Computed values

According to r²SCAN, CdZn2S2Se [I-4m2] (at 1 GPa) has an a-axis lattice constant of 3.954 Å, a unit cell dimension c of 17.01 Å, a crystal density of 4.825 g/cc, a mean nearest-neighbour (NN) spacing of 2.391 Å, a shortest bond length from Se to its first coordination sphere of 2.434 Å and a distance from selenium to the furthest atom in its first coordination sphere of 2.434 Å.

At the GGA-PBEsol level, YRh2PtB [P4/mmm] shows an a-axis lattice constant of 4.189 Å, a unit cell dimension c of 4.173 Å, a crystal density of 11.36 g/cc and a mean nearest-neighbour (NN) spacing of 2.263 Å.

As measured, La2O2S (P-3m1) has a density of 5.77 g/cm³. At the r²SCAN level, lanthanum oxysulfide (La2O2S) [#139] shows an a-axis lattice constant of 3.960 Å, a unit cell dimension c of 12.56 Å, a crystal density of 5.766 g/cc, a mean nearest-neighbour (NN) spacing of 2.554 Å and an avg. distance from S to its 22 NNs of 3.695 Å.

According to r²SCAN, MgAg2TiS4 [#82] has an a-axis lattice constant of 5.747 Å, a unit cell dimension c of 11.00 Å, a crystal density of 3.805 g/cc and a mean nearest-neighbour (NN) spacing of 2.368 Å.

At the GGA-PBEsol level, SeO2 [Fdd2] (remark: doubtful) shows an a-axis lattice constant of 7.820 Å.

According to HSE, Ca2BiBr [#166] has an a-axis lattice constant of 4.640 Å, a unit cell dimension c of 21.52 Å, a crystal density of 4.580 g/cc, a mean nearest-neighbour (NN) spacing of 3.174 Å, a shortest bond length from Bi to its first coordination sphere of 3.119 Å and a distance from bismuth to the furthest atom in its first coordination sphere of 3.119 Å.

Measurements on As (R-3m) find a = 3.76, c = 10.555 Å (powder, 298 K) and a density of 5.73 g/cm³ (gray arsenic (α)). At the r²SCAN+D3(BJ) level, gray arsenic [#166] shows an a-axis lattice constant of 3.757 Å, a unit cell dimension c of 10.61 Å, a crystal density of 5.757 g/cc, a mean nearest-neighbour (NN) spacing of 2.513 Å, a shortest bond length from As to its first coordination sphere of 2.513 Å and a distance from arsenic to the furthest atom in its first coordination sphere of 2.513 Å.

According to r²SCAN, δ-TaNO (biaxially strained by -1.5% in the (001) plane) has an a-axis lattice constant of 3.855 Å, a unit cell dimension c of 10.53 Å, a crystal density of 8.954 g/cc, a mean nearest-neighbour (NN) spacing of 1.952 Å, a shortest bond length from O to its first coordination sphere of 1.947 Å and a distance from oxygen to the furthest atom in its first coordination sphere of 1.947 Å.